Crystal & Symmetry & Case & Theory & Volume [Å³ per atom] & measured \\
\hline
trigonal Al$_{3}$P$_{2}$As & P3m1 & +1.5% uniaxial strain parallel to [1$\bar{1}$00] & DFT-r2SCAN & 21.4 & - \\
AlB2-type NbB$_{2}$ & - & - & SCAN & 9.3 & - \\
L12 GaNi$_{3}$ & - & - & DFT-r2SCAN & 11.1 & - \\
rhombohedral Zn$_{2}$Mg$_{2}$BeTe$_{5}$ & R3m & -2.4% uniaxial strain parallel to [1$\bar{1}$00] & PET-OMAD-S+D3(BJ) (machine-learned potential) & 27.4 & - \\
cubic RuWTa$_{2}$ & F$\bar{4}$3m & - & AM05 & 15.9 & - \\
triclinic Cd$_{8}$S$_{2}$Te$_{5}$Se & P1 & - & SevenNet-l3i5 (machine-learned potential) & 32.8 & - \\
rhombohedral LuNaPo$_{2}$ & R$\bar{3}$m & - & DFT-PBEsol & 32.1 & - \\
tetragonal CoFe$_{2}$ & I4/mmm & at 4 GPa & MACE-MPA-0 (machine-learned potential) & 11.5 & - \\
rhombohedral PtIr$_{2}$Sc$_{4}$ & R$\bar{3}$m & - & HISS & 18.7 & - \\
4H-ZnS & P6$_{3}$mc & - & PET-OMat-S (machine-learned potential) & 20.2 & volume 19.81 Å³/atom (4-layer polytype, diffraction) \\
α-TeO2 & P41212 & +1.2% uniaxial strain along [100] & DFT-PBEsol & 14.6 & unstrained TeO2 (P41212): volume 14.70 Å³/atom (diffraction) \\
BeZn3Te4 & P-43m & - & DFT-r2SCAN & 27.0 & - \\
tetragonal CuBa$_{4}$LiC$_{2}$O$_{10}$ & I$\bar{4}$2m & - & PET-OMAD-S+D3(BJ) (machine-learned potential) & 13.4 & - \\
hexagonal WSi$_{2}$ & - & +0.8% uniaxial strain parallel to [11$\bar{2}$0] & DFT-PBEsol & 13.4 & unstrained WSi2 (I4/mmm): volume 13.48 Å³/atom (diffraction) \\
Sn4TeSeS6 & R3m, no. 160 & - & DFT-r2SCAN & 25.5 & - \\
hexagonal TiZrBSe & P$\bar{6}$m2 & - & BEEF-vdW & 16.1 & - \\
monoclinic Pt$_{3}$AlLa$_{4}$Ge$_{4}$ & C2 & - & DFT-HSE06 & 23.2 & - \\
monoclinic GaInAg$_{2}$GeO$_{6}$ & C2 & - & MACE-MPA-0+D3(BJ) (machine-learned potential) & 14.0 & - \\
tetragonal LiNaCsF$_{3}$ & I4mm & - & r2SCAN+D3(BJ)-ATM & 15.1 & - \\
monoclinic GaInPoSe$_{2}$ & Cc & - & DFT-r2SCAN & 32.6 & - \\
trigonal Si$_{2}$CGe & P3m1 & - & MS1 & 15.3 & - \\
TaW4Mo & P-1 & - & DFT-PBEsol & 15.9 & - \\
orthorhombic Co$_{4}$YLa$_{3}$ & Imm2 & - & DFT-PBEsol & 21.1 & - \\
Sr3CaCl8 & I4/mmm & - & SevenNet-0 (machine-learned potential) & 28.4 & - \\